crystal & space group & case & functional & calculated VBM–CBM gap [eV] & measured \\
\hline
AlGa6P6As & R3m & at a pressure of 4 GPa & DFT (PBEsol) & 1.05 & - \\
PdNiK4S4 & C2/m & - & TM & 0.86 & - \\
Al4CuCo & C2/m & - & HSE06 hybrid DFT & 0.00 & - \\
Al4SnRhSc & P4/mmm & +0.5% equibiaxial strain in (100) & HSE06 hybrid DFT & 0.00 & - \\
ordered AlTe0.5Se0.5 & P-3m1 & - & vdW-DF-cx & 0.93 & - \\
MnO & R-3m & -3.6% equibiaxial strain in (0001) & r2SCAN meta-GGA & 1.88 & unstrained MnO (Fm-3m): band gap = 3.7 eV \\
Li4OBr2 & I4/mmm & - & HSE06 hybrid DFT & 6.06 & - \\
AuNCO & Pm & - & GW (G₀W₀@HSE06) & 1.73 & - \\
C6HI2N3O6 & C2 & - & rVV10 & 1.66 & - \\
MoRaF6 & R-3m & +1% equibiaxial strain in (11-20) & r2SCAN meta-GGA & 0.55 & - \\
ordered Hf0.5Zr0.5S1.75Se0.25 & P3m1 & +2% strain applied along the [0001] axis & HSE06+D3 & 1.15 & - \\
WTi2S2Se4 & P3m1 & - & HSE06+D3(BJ) & 0.27 & - \\
NiLaGe & P6_3/mmc & - & DFT (PBEsol) & 0.00 & - \\
ordered Ta0.5Nb0.5C & Cm & cell parameters taken from TaNbN2 & DFT (PBEsol) & 0.00 & - \\
ordered GeSe0.75Te0.25 & Pm & - & rev-vdW-DF2 & 0.46 & - \\
Pt2USi2 & I4/mmm & - & mBEEF & 0.00 & Pt2USi2 (P4/nmm): band gap = 0 eV (a metal, no gap) \\